First-principles data

| compound | space group | measured | theory | V/N [Å3/atom] |
|---|---|---|---|---|
| TiSnSi8C10 | R3m | - | r2SCAN+rVV10+SOC | 11.1 |
| AlO₄ScZn | R3m | - | DFT-PBEsol | 10.8 |
| MoSi₄W | Imma | - | DFT-PBEsol | 13.3 |
| Ge₂N₄Si | P2₁/m | - | DFT-PBEsol | 11.7 |
| Sc3AlN4 | Pm-3m | - | DFT-PBE | 10.9 |
| In3GaAs2P2 | Amm2 | - | MACE-MPA-0+D3(BJ) (machine-learned potential) | 25.8 |
| CrNbS4 | Cm | - | PBE+D3(BJ) | 16.9 |
| cesium hydrogen selenate | P2₁/c | - | DFT-PBE | 19.5 |
| BiSb3Se2S4 | Pm | - | rev-vdW-DF2 | 25.7 |
| corundum-type In2O3 | R-3c | volume = 12.61 Å³/atom (diffraction) | SevenNet-0 (machine-learned potential) | 13.3 |
| CoMn₂Ni | P4/mmm | - | PET-OMat-S (machine-learned potential) | 12.0 |
| antifluorite diiridium phosphide | - | volume = 14.19 Å³/atom (diffraction) | PET-OMat-S (machine-learned potential) | 14.6 |
| MgHf2O5 | Cmcm | - | DFT-PBEsol | 13.1 |
| selenium | P3₁21 | volume = 27.10 Å³/atom (diffraction) | DFT (LDA) | 23.1 |
| tiemannite (mercury selenide) | - | volume = 28.15 Å³/atom (diffraction) | DFT-PBE | 30.8 |
| CoFe | Pm-3m | volume = 11.66 Å³/atom (diffraction) | DFT-PBEsol | 10.9 |
| InAl4P5 | Cm | - | DFT-PBE | 21.9 |
| Ni₃Sn | P6₃/mmc | volume = 12.89 Å³/atom (diffraction) | SevenNet-0 (machine-learned potential) | 12.9 |
| zirconium titanate | I-4m2 | - | DFT (LDA) | 12.5 |
| La2Pt2BiSb | P-4m2 | - | DFT-r2SCAN | 27.2 |
| Ag₃Ir | Pm-3m | - | DFT-PBEsol | 15.8 |
| Hf₂N₅Ti₃ | Immm | - | DFT-PBEsol | 10.2 |
| AlGaInN₃ | Cm | - | DFT-PBE | 12.7 |
| Pd2Ni3Ir3Si8 | Cm | - | DFT-r2SCAN | 13.6 |